First-principles data

Mn13FeSi2O22 in P-3m1 by r²SCAN+U -> volume 11.2 Å³ per atom
trigonal Sc2Au3In in P-3m1 by r2SCAN -> volume 19.3 Å³ per atom
LaMgPdSi2 in I-4m2 by r2SCAN -> volume 19.3 Å³ per atom
TiCo2Pt in P4/mmm by r2SCAN -> volume 12.9 Å³ per atom
orthorhombic La3SeS2 in Immm by r²SCAN+rVV10 -> volume 26.2 Å³ per atom
tetragonal CaLa4Al5 in P4/mmm by r2SCAN -> volume 27.3 Å³ per atom
monoclinic Zr3Te in P2_1/m by r2SCAN -> volume 23.5 Å³ per atom
orthorhombic Sr2NiPdIn4 in Amm2 by r2SCAN -> volume 24.1 Å³ per atom
La2Pd15Au2 in R-3m by r2SCAN -> volume 17.4 Å³ per atom
rhombohedral Ba2Cu2RhO6 in R-3m by r2SCAN -> volume 14.2 Å³ per atom
trigonal LaAgZnAs2 in P3m1 by r2SCAN -> volume 22.8 Å³ per atom
BaYB12 in P4/mmm by r2SCAN -> volume 10.4 Å³ per atom
SrCa8Mg4 in I4/mmm by r2SCAN -> volume 37.4 Å³ per atom
TaNb2Si2 in P4/mbm by r2SCAN -> volume 15.8 Å³ per atom
tetragonal La2ScAu4Al3 in P-4m2 by r2SCAN -> volume 21.7 Å³ per atom
triclinic Co4Ir3 in P-1 by r2SCAN -> volume 12.7 Å³ per atom
orthorhombic RbCuZnF6 in Imma by r2SCAN -> volume 14.6 Å³ per atom
rhombohedral Rb2TmInI6 in R-3 by r²SCAN+rVV10 -> volume 45.3 Å³ per atom
orthorhombic Ti8Rh7Al15 in Imm2 by r2SCAN -> volume 15.0 Å³ per atom
C2H8Fe2N8O7S4 in P-1 by r²SCAN+rVV10 -> volume 12.3 Å³ per atom [experimental value: volume = 12.80 Å³/atom (100 K, diffraction)]
tetragonal Ni6AlSi in P4/mmm by r2SCAN -> volume 10.7 Å³ per atom
tetragonal TiCoIrGe in I-4m2 by r2SCAN -> volume 13.3 Å³ per atom
hexagonal Hf5Co3 in P6_3/mcm by r2SCAN -> volume 17.1 Å³ per atom
tetragonal YPdBC in P4/nmm by r2SCAN -> volume 13.6 Å³ per atom
monoclinic P2Se in C2/m by r²SCAN+rVV10 -> volume 25.6 Å³ per atom
C2H6BF4N5 in P-1 by r²SCAN+rVV10 -> volume 8.9 Å³ per atom
rhombohedral V2Ni3Si in R-3m by r2SCAN -> volume 11.8 Å³ per atom
monoclinic C5H4N2O5Sr in P2_1/c by r²SCAN+rVV10 -> volume 9.7 Å³ per atom
monoclinic FeZn5 in Cm by r2SCAN -> volume 13.5 Å³ per atom
LaPd4Au2 in I4/mmm by r2SCAN -> volume 18.3 Å³ per atom
ThB4O8 in C2/c by r2SCAN -> volume 8.7 Å³ per atom
monoclinic Ni2Rh2Zn in C2/m by r2SCAN -> volume 12.5 Å³ per atom